DFT results

Formula; Symmetry; System; measured; Method; Remark; Result
ordered YSc₁.₅Ga₀.₅N₃; P3m1; -; -; SevenNet-l3i5 (machine-learned potential); -; wavenumber of the lowest-lying optical phonon at the Brillouin zone centre (negative if imaginary) 75.25 cm-1
vacancy-ordered double perovskite Rb2WCl6; Fm-3m; -; -; r2SCAN; -; density of states within about 0.2 eV of the Fermi energy 1.183 states/eV per atom
purple plague (AuAl₂); Fm-3m; ε_[001] = +1.5%, uniaxial; unstrained AuAl2 (Fm-3m): volume = 18.00 Å³/atom (diffraction); EAM (force field); -; cell volume per atom 19.8 A^3/atom
Ag₄Ni₃; I4/mmm; -; -; EAM (force field); -; "G_H 37.35 GPa; Hill-averaged Young's modulus 100.8 GPa; elastic stiffness constant C11 163.1 GPa; elastic stiffness constant C12 66.07 GPa; elastic stiffness constant C13 102.9 GPa; elastic stiffness constant C33 138.0 GPa"
O₅SiW; Pm; -; -; RPBE; doubtful: it includes the strain energy of another functional's geometry; ΔE_f -2.00 eV atom⁻¹
ZrSc5N6; C2/m; -; -; LDA (VWN); -; density of states within about 0.4 eV of the Fermi energy 0.127 states/eV per atom
HfP₂S₆; Fdd2; -1% (001) biaxial strain; -; r2SCAN; doubtful; average electron effective mass 1.94 m_0
ordered In₁.₅Al₀.₅O₃; R3; -; -; GLLB-SC; -; calculated smallest direct gap 3.896 eV
NaNbO3; R3c; -; volume = 11.93 Å³/atom (84 K, diffraction); r2SCAN; -; cell volume per atom 12.0 A^3/atom
BiS₄V; P2/m; -; -; PBE+D3(BJ); -; ΔE_f -0.53 eV atom⁻¹
BiSb₃Se₆; -; isolated sheet; -; PBE; doubtful; orientationally averaged effective hole mass (harmonic average) 1.300 m_0
ordered CdSe₀.₅Te₀.₅; R-3m; -; -; PBEsol; -; cell volume per atom 24.7 A^3/atom
rock-salt indium(III) arsenide; -; ε_[110] = -0.8%, uniaxial; unstrained InAs (F-43m): volume = 27.79 Å³/atom (diffraction); PBEsol; -; cell volume per atom 22.5 A^3/atom
ordered In₀.₆₂₅Al₀.₃₇₅N; P3m1; +1.6% (0001) biaxial strain; -; PBE; -; cell volume per atom 14.2 A^3/atom
ordered LaPd₂Ga₁.₅Al₁.₅; P6/mmm; +2% (10-10) biaxial strain; -; PBE; -; "density of states within about 0.4 eV of the Fermi energy 0.439 states/eV per atom; mean in-plane normal stress in the tension-positive convention 3.341 GPa"
ordered MgGe₀.₅Si₀.₅N₂; Pc; ε_[010] = -1.5%, uniaxial; -; PBE; -; average electron effective mass 0.30 m_0